Calculations on a 2D sheet of NbS2Se2W [C2/m] (1-layer) with rVV10 yield an E_f of -0.73 eV atom⁻¹. With r²SCAN+rVV10, we obtain for AgCNO [Cmcm] a theoretical largest eigenvalue gap in the neighborhood of the Fermi level of 2.186 eV and a theoretical E_gap (HOMO-LUMO) of 2.186 eV. As measured, it has an optical gap of 4.0 eV (optical). With HSE06, we obtain for a (11-20) slab of CaI6KSb [P312] (film thickness 7.8 Å) a γ_surf of 0.12 J m⁻². Calculations on PtZn7 [Fm-3m] with HSE06 yield an E_f of -0.20 eV atom⁻¹.